Task: estimate the PBEsol result for K in Im-3m (-1.6% biaxial strain in the (110) plane).
Answer: density of states N(E) averaged over approximately E_F ± 0.2 eV 0.731 states/eV per atom, Fermi velocity averaged over the Fermi surface 8.346 10⁵ m/s, direction-averaged Drude plasma frequency 4.251 eV, bulk resistivity × MFP, directional mean 21.58 10⁻¹⁶ Ω m², E(ε) − E(0) 0.654 meV atom⁻¹ and ⟨σ_∥⟩ (tension positive) -0.110 GPa
When unstrained K (bcc, Im-3m) is measured, the plasma energy is 3.72 eV (optical).

Q: What does r2SCAN+rVV10 give for hcp Cd in P63/mmc?
A: The density of states N(E) averaged over approximately E_F ± 0.2 eV is 0.203 states/eV per atom and the Fermi velocity averaged over the Fermi surface is 15.06 10⁵ m/s.

Task: estimate the rev-vdW-DF2 result for TiTa₂C₃ in P3̄m1, trigonal (on the lattice of ZrTa2C3).
Answer: density of states N(E) averaged over approximately E_F ± 0.2 eV 0.333 states/eV per atom

Task: estimate the LDA result for NiCu₂Zn in P4/mmm, tetragonal.
Answer: density of states N(E) averaged over approximately E_F ± 0.2 eV 0.263 states/eV per atom and Fermi velocity averaged over the Fermi surface 6.868 10⁵ m/s

Task: estimate the PBEsol result for WCo2Al in P4/mmm.
Answer: density of states N(E) averaged over approximately E_F ± 0.2 eV 0.453 states/eV per atom, Fermi velocity averaged over the Fermi surface 3.879 10⁵ m/s, arithmetic mean of the Voigt and Reuss shear moduli 145.3 GPa, aggregate Young's modulus Y (VRH) 364.7 GPa, elastic constant C11 463.4 GPa and elastic constant C12 125.7 GPa

Task: estimate the PBEsol result for fluorite-type PtSn2 in Fm-3m (-3% uniaxial strain along [111]).
Answer: density of states N(E) averaged over approximately E_F ± 0.2 eV 0.358 states/eV per atom, Fermi velocity averaged over the Fermi surface 8.414 10⁵ m/s, direction-averaged Drude plasma frequency 5.896 eV, in-plane Drude plasma frequency 5.971 eV, intraband plasma frequency ω_p (E ∥ c) 5.744 eV and bulk resistivity × MFP, directional mean 13.62 10⁻¹⁶ Ω m²

Q: What does PBE give for ordered W₀.₂₅Mo₀.₇₅ in P4/mmm, tetragonal (remark: doubtful)?
A: The density of states N(E) averaged over approximately E_F ± 0.2 eV is 0.519 states/eV per atom.

Task: estimate the r2SCAN result for CoAgAl₃ in P3m1, trigonal.
Answer: density of states N(E) averaged over approximately E_F ± 0.2 eV 0.246 states/eV per atom, arithmetic mean of the Voigt and Reuss shear moduli 77.03 GPa, aggregate Young's modulus Y (VRH) 191.9 GPa, elastic constant C11 224.4 GPa, elastic constant C12 80.66 GPa and elastic constant C13 67.62 GPa

Q: What does PBEsol give for NiAs-type PtSn (-2.4% biaxial strain in the (0001) plane)?
A: The density of states N(E) averaged over approximately E_F ± 0.2 eV is 0.378 states/eV per atom, the Fermi velocity averaged over the Fermi surface is 9.109 10⁵ m/s, the direction-averaged Drude plasma frequency is 7.316 eV, the in-plane Drude plasma frequency is 7.936 eV, the intraband plasma frequency ω_p (E ∥ c) is 5.885 eV and the bulk resistivity × MFP, directional mean is 10.09 10⁻¹⁶ Ω m².

Q: What does PBE+D3(BJ) give for MgCuP in P6₃/mmc, hexagonal?
A: The density of states N(E) averaged over approximately E_F ± 0.2 eV is 0.115 states/eV per atom.

Task: estimate the PBE+SOC result for AuCu3-type YIn3 in Pm-3m.
Answer: density of states N(E) averaged over approximately E_F ± 0.2 eV 0.475 states/eV per atom

Task: estimate the r2SCAN result for D022 NbAl₃.
Answer: density of states N(E) averaged over approximately E_F ± 0.2 eV 0.116 states/eV per atom, bulk resistivity × MFP, directional mean 79.47 10⁻¹⁶ Ω m² and in-plane ρ_0 × λ (⊥ c) 84.71 10⁻¹⁶ Ω m²

Task: estimate the PW91 result for face-centered cubic Au.
Answer: density of states N(E) averaged over approximately E_F ± 0.2 eV 0.292 states/eV per atom, Fermi velocity averaged over the Fermi surface 13.31 10⁵ m/s, direction-averaged Drude plasma frequency 8.734 eV and bulk resistivity × MFP, directional mean 8.693 10⁻¹⁶ Ω m²
In experiments on it, the plasma energy is 9.03 eV (Drude fit by eye to infrared optical constants).

Q: What does LDA give for MgPt in P6̄m2, hexagonal (on the lattice of LiPt)?
A: The density of states N(E) averaged over approximately E_F ± 0.2 eV is 0.446 states/eV per atom and the Fermi velocity averaged over the Fermi surface is 8.223 10⁵ m/s.

Q: What does LDA give for PtAl₃ in P6̄m2, hexagonal (remark: doubtful)?
A: The density of states N(E) averaged over approximately E_F ± 0.2 eV is 0.344 states/eV per atom.

Q: What does PW91 give for Rb in I4/mmm?
A: The density of states N(E) averaged over approximately E_F ± 0.2 eV is 0.887 states/eV per atom and the Fermi velocity averaged over the Fermi surface is 7.325 10⁵ m/s.

Task: estimate the r2SCAN result for CaGaN in P4/nmm, tetragonal.
Answer: density of states N(E) averaged over approximately E_F ± 0.2 eV 0.138 states/eV per atom, direction-averaged Drude plasma frequency 4.208 eV, in-plane Drude plasma frequency 4.980 eV, intraband plasma frequency ω_p (E ∥ c) 1.877 eV, bulk resistivity × MFP, directional mean 25.60 10⁻¹⁶ Ω m² and in-plane ρ_0 × λ (⊥ c) 18.57 10⁻¹⁶ Ω m²

Task: estimate the PBEsol result for NiAs-type NiBi.
Answer: density of states N(E) averaged over approximately E_F ± 0.2 eV 0.636 states/eV per atom, Fermi velocity averaged over the Fermi surface 6.206 10⁵ m/s, arithmetic mean of the Voigt and Reuss shear moduli 44.16 GPa, aggregate Young's modulus Y (VRH) 116.3 GPa, elastic constant C11 154.6 GPa and elastic constant C12 76.77 GPa

Task: estimate the PBEsol result for Zr₂CB in P3̄m1, trigonal.
Answer: density of states N(E) averaged over approximately E_F ± 0.2 eV 0.411 states/eV per atom, Fermi velocity averaged over the Fermi surface 5.166 10⁵ m/s, arithmetic mean of the Voigt and Reuss shear moduli 113.2 GPa, aggregate Young's modulus Y (VRH) 285.7 GPa, elastic constant C11 318.2 GPa and elastic constant C12 125.8 GPa

Q: What does PBEsol give for γ-VH₂?
A: The density of states N(E) averaged over approximately E_F ± 0.2 eV is 0.453 states/eV per atom, the Fermi velocity averaged over the Fermi surface is 3.555 10⁵ m/s, the direction-averaged Drude plasma frequency is 5.177 eV and the bulk resistivity × MFP, directional mean is 7.029 10⁻¹⁶ Ω m².

Q: What does PW91 give for NiAgAl in I4mm, tetragonal (on the lattice of NiCuAl)?
A: The density of states N(E) averaged over approximately E_F ± 0.2 eV is 0.379 states/eV per atom and the Fermi velocity averaged over the Fermi surface is 7.795 10⁵ m/s.

Q: What does LDA give for AuCd-type MoPt?
A: The density of states N(E) averaged over approximately E_F ± 0.2 eV is 0.703 states/eV per atom and the Fermi velocity averaged over the Fermi surface is 3.882 10⁵ m/s.

Q: What does PBEsol give for C49 ZrSi₂?
A: The density of states N(E) averaged over approximately E_F ± 0.2 eV is 0.231 states/eV per atom, the arithmetic mean of the Voigt and Reuss shear moduli is 103.0 GPa, the aggregate Young's modulus Y (VRH) is 246.4 GPa, the Poisson's ratio (Hill) is 0.197, the longitudinal sound velocity v_l (polycrystalline) is 7.389 km s⁻¹ and the S-wave velocity of the polycrystalline material is 4.541 km s⁻¹.
Measurements on it find a Young's modulus of 262.82 GPa (293 K) and a Poisson's ratio of 0.22.

Q: What does PBE+U give for PtCoO2 in R-3m (+1.5% biaxial strain in the (0001) plane)?
A: The density of states N(E) averaged over approximately E_F ± 0.2 eV is 0.131 states/eV per atom, the E(ε) − E(0) is 5.464 meV atom⁻¹ and the ⟨σ_∥⟩ (tension positive) is 5.902 GPa.